Calculated properties

HgSnCl<sub>6</sub> [R-3] | DFT-r2SCAN (remark: without LO-TO splitting) | highest-frequency Γ mode without LO–TO splitting: 307 cm⁻¹
ordered GaTe<sub>0.5</sub>S<sub>0.5</sub> [P6<sub>3</sub>mc] | DFT (LDA) (remark: without LO-TO splitting) | highest-frequency Γ mode without LO–TO splitting: 319 cm⁻¹
wurtzite boron nitride, -3% axial strain in the [11-20] direction | DFT-r2SCAN (remark: without LO-TO splitting) | highest-frequency Γ mode without LO–TO splitting: 1161 cm⁻¹ [measured: unstrained BN (hexagonal, AA' stacking, P63/mmc): highest zone-centre phonon = 1366 cm⁻¹ (Raman spectroscopy)]
BaSrSn<sub>2</sub>Te<sub>4</sub> [P2/m] | DFT-r2SCAN (remark: without LO-TO splitting) | highest-frequency Γ mode without LO–TO splitting: 128 cm⁻¹
D1a WNi<sub>4</sub>, +2.4% axial strain in the [110] direction | PET-OMAD-S (machine-learned potential) (remark: without LO-TO splitting) | highest-frequency Γ mode without LO–TO splitting: 257 cm⁻¹
ZnRh2 [Fd-3m] | DFT-PBEsol (remark: without LO-TO splitting) | highest-frequency Γ mode without LO–TO splitting: 377 cm⁻¹
MgPd<sub>2</sub>Al [Fm-3m] | PET-OMAD-S (machine-learned potential) (remark: without LO-TO splitting) | highest-frequency Γ mode without LO–TO splitting: 305 cm⁻¹
Pb<sub>2</sub>AlTaO<sub>6</sub> [Fm-3m], under 4.5 GPa pressure | DFT-r2SCAN (remark: without LO-TO splitting) | highest-frequency Γ mode without LO–TO splitting: 862 cm⁻¹
ordered WS<sub>0.75</sub>Se<sub>1.25</sub> [P3m1], -1.2% isotropic strain within the (0001) plane | PET-OMAD-S+D3(BJ) (machine-learned potential) (remark: without LO-TO splitting) | highest-frequency Γ mode without LO–TO splitting: 426 cm⁻¹
MoW<sub>2</sub>N<sub>6</sub> [C222], under 1.5 GPa pressure | DFT-PBEsol (remark: without LO-TO splitting) | highest-frequency Γ mode without LO–TO splitting: 1188 cm⁻¹
La2Fe2Al2C [C2/m], +1.6% biaxial strain in the (001) plane | DFT-PBEsol (remark: without LO-TO splitting) | highest-frequency Γ mode without LO–TO splitting: 849 cm⁻¹
Sr<sub>2</sub>LuBiO<sub>6</sub> [C2/m] | DFT-r2SCAN (remark: without LO-TO splitting) | highest-frequency Γ mode without LO–TO splitting: 682 cm⁻¹
Cd5SeTe4 [R3m], -3% biaxial strain in the (0001) plane | PET-OMat-S (machine-learned potential) (remark: without LO-TO splitting) | highest-frequency Γ mode without LO–TO splitting: 179 cm⁻¹
MgScGe<sub>2</sub> [P4/mmm] | HISS (remark: without LO-TO splitting) | highest-frequency Γ mode without LO–TO splitting: 279 cm⁻¹
CsCl-type RuSi [Pm-3m], -2.4% uniaxial strain along [111] | PET-OMAD-S (machine-learned potential) (remark: without LO-TO splitting) | highest-frequency Γ mode without LO–TO splitting: 301 cm⁻¹
Cu<sub>2</sub>SnSiO<sub>6</sub> [Pmm2] | DFT-r2SCAN (remark: not the ground state; doubtful: it relaxed to a cell whose proportions differ from the given one's by over 8%; without LO-TO splitting) | highest-frequency Γ mode without LO–TO splitting: 960 cm⁻¹
cobalt distannide [Fm-3m] | DFT-PBEsol (remark: without LO-TO splitting) | highest-frequency Γ mode without LO–TO splitting: 184 cm⁻¹
Bi<sub>3</sub>AsTe<sub>6</sub> [R3m] | r²SCAN+D3(BJ) (remark: without LO-TO splitting) | highest-frequency Γ mode without LO–TO splitting: 176 cm⁻¹
MoSi2-type Cr<sub>2</sub>Al, +1.6% biaxial strain in (110), no Poisson relaxation | DFT-HSE06 (remark: without LO-TO splitting) | highest-frequency Γ mode without LO–TO splitting: 428 cm⁻¹
magnesium telluride [F-43m], with the lattice vectors of MnTe | DFT-PBEsol (remark: without LO-TO splitting) | highest-frequency Γ mode without LO–TO splitting: 272 cm⁻¹ [measured: unstrained MgTe (phase not stated): zone-centre TO phonon = 235 cm⁻¹ (300 K, Raman spectroscopy)]
AgCuCdSnSe<sub>4</sub> [I-4] | DFT-PBEsol (remark: without LO-TO splitting) | highest-frequency Γ mode without LO–TO splitting: 221 cm⁻¹
KInS [Pnma] | DFT-r2SCAN (remark: without LO-TO splitting) | highest-frequency Γ mode without LO–TO splitting: 226 cm⁻¹
Hf<sub>2</sub>SnPtSe<sub>8</sub> [P3m1] | rVV10 (remark: without LO-TO splitting) | highest-frequency Γ mode without LO–TO splitting: 239 cm⁻¹
BaSrGaGe [Amm2] | DFT-PBEsol (remark: without LO-TO splitting) | highest-frequency Γ mode without LO–TO splitting: 180 cm⁻¹
HfSiSe<sub>4</sub> [I4<sub>1</sub>/amd] | DFT-PBEsol (remark: without LO-TO splitting) | highest-frequency Γ mode without LO–TO splitting: 464 cm⁻¹
MgGaTlSe<sub>2</sub>Te<sub>2</sub> [C2], under +1.5% shear between [001] and [010] | DFT-r2SCAN (remark: without LO-TO splitting) | highest-frequency Γ mode without LO–TO splitting: 258 cm⁻¹
platinum monosulfide [P4<sub>2</sub>/mmc], -1% axial strain in the [100] direction | PBEsol0+SOC (remark: without LO-TO splitting) | highest-frequency Γ mode without LO–TO splitting: 496 cm⁻¹
Hf<sub>2</sub>Sn<sub>2</sub>SeS [P4mm] | DFT-PBEsol (remark: without LO-TO splitting) | highest-frequency Γ mode without LO–TO splitting: 274 cm⁻¹
Sc3Ru2Si [P4/mmm] | PET-OMat-S (machine-learned potential) (remark: without LO-TO splitting) | highest-frequency Γ mode without LO–TO splitting: 317 cm⁻¹
ordered MgSe<sub>0.75</sub>Te<sub>0.25</sub> [Cm] | DFT-r2SCAN (remark: without LO-TO splitting) | highest-frequency Γ mode without LO–TO splitting: 309 cm⁻¹
RbNaSe [P4/nmm] | MACE-MPA-0 (machine-learned potential) (remark: without LO-TO splitting) | highest-frequency Γ mode without LO–TO splitting: 191 cm⁻¹
Pb3SiGe4 [Amm2] | DFT-r2SCAN (remark: without LO-TO splitting) | highest-frequency Γ mode without LO–TO splitting: 307 cm⁻¹